DFT results

orthorhombic Ir<sub>2</sub>B in Pmmn, #59, non-spin-polarized | r²SCAN+rVV10 | V/N 11.8 Å3/atom
K2TiF6 in P-3m1 | r²SCAN+U | magnetic moment per atom 0.00 μ_B/atom
monoclinic VOF in P2/m, #10 | r²SCAN+U | largest atom-resolved magnetic moment 1.54 μB | net magnetization 0.00 T | ferromagnetic stabilization energy relative to the lowest competing magnetic order -67.3 meV per magnetic atom
orthorhombic CrSbS<sub>3</sub> in Pnma, #62 | DFT (r2SCAN) | E<sub>f</sub> -0.69 eV atom⁻¹
hexagonal TaFe<sub>6</sub>P<sub>4</sub> in P-6m2, #187 | DFT (r2SCAN) | V/N 11.6 Å3/atom
NdTiTe3 in Pnma | r²SCAN+rVV10 | V/N 28.9 Å3/atom
In2SbTe2 in C2/m | r²SCAN+rVV10 | E<sub>f</sub> -0.33 eV atom⁻¹
hexagonal SrMn(CO<sub>3</sub>)<sub>2</sub> in P6<sub>3</sub>/mmc, #194 | r²SCAN+U | magnetic moment per atom 0.00 μ_B/atom
trigonal TbInSb<sub>2</sub> in P3m1, #156 | r²SCAN+rVV10 | V/N 32.0 Å3/atom
monoclinic NiIn<sub>2</sub>Sb<sub>3</sub> in C2/c, #15 | DFT (r2SCAN) | magnetic moment per atom 0.00 μ_B/atom
monoclinic BaBe<sub>4</sub>O<sub>5</sub> in C2, #5 | DFT (r2SCAN) | bulk modulus B 149 GPa
tetragonal LiLaO<sub>2</sub> in P4/mmm, #123 | DFT (r2SCAN) | magnetic moment per atom 0.00 μ_B/atom
cubic TiTa<sub>15</sub>Fe<sub>32</sub>Al<sub>16</sub> in Im-3m, #229 | DFT (r2SCAN) | magnetic moment per atom 0.00 μ_B/atom
GaF3 in R-3c | DFT (r2SCAN) | V/N 11.5 Å3/atom [measured: volume = 11.77 Å³/atom (293 K, diffraction)]
β-MnB | DFT (r2SCAN) | theoretical density 6.56 g/cc | formation energy with respect to competing phases -81 meV per atom | cohesive energy (E<sub>coh</sub>) 5.18 eV atom⁻¹ | DOS at E<sub>F</sub> 0.19 per eV per atom [measured: density = 6.2 g/cm³ (288 K)]
monoclinic Ce<sub>2</sub>MnSe<sub>4</sub> in Pc, #7 | DFT (r2SCAN) | V/N 27.2 Å3/atom
Pb2AlOsO6 in Fm-3m | DFT (r2SCAN) | theoretical density 10.25 g/cc | formation energy with respect to competing phases 87 meV per atom | cohesive energy (E<sub>coh</sub>) 5.12 eV atom⁻¹
rhombohedral Zr<sub>6</sub>MnRu<sub>3</sub>Al<sub>2</sub>O<sub>2</sub> in R-3m, #166 | DFT (r2SCAN) | largest atom-resolved magnetic moment 3.30 μB | net magnetization 0.00 T | absolute spin polarisation at the Fermi level 0.00 % | ferromagnetic stabilization energy relative to the lowest competing magnetic order -21 meV per magnetic atom
orthorhombic Ti<sub>3</sub>Sn in Cmcm, #63 | DFT (r2SCAN) | excess of occupied over unoccupied states in the immediate vicinity of E<sub>F</sub> -3 % | DOS on the side of E<sub>F</sub> with fewer states 0.78 per eV per atom
ReCoCu2AuGe in P3m1 | DFT (r2SCAN) | largest atom-resolved magnetic moment 1.78 μB | net magnetization 0.39 T | absolute spin polarisation at the Fermi level 2 % | ferromagnetic stabilization energy relative to the lowest competing magnetic order 101 meV per magnetic atom
monoclinic Cu<sub>5</sub>Al<sub>3</sub>F<sub>24</sub> in P2/m, #10 | r²SCAN+U | E<sub>f</sub> -2.41 eV atom⁻¹
NiAs-type MnSb in P63/mmc, (11-20) surface | DFT (r2SCAN) | E<sub>vac</sub> − E<sub>F</sub> 4.53 eV
tetragonal CsAgI<sub>2</sub> in I4/mcm, #140 | hybrid DFT (HSE06) | theoretical direct gap E<sub>g</sub>^dir 3.69 eV
tetragonal NdFeTe<sub>3</sub> in P4/nmm, #129 | r²SCAN+rVV10 | V/N 28.9 Å3/atom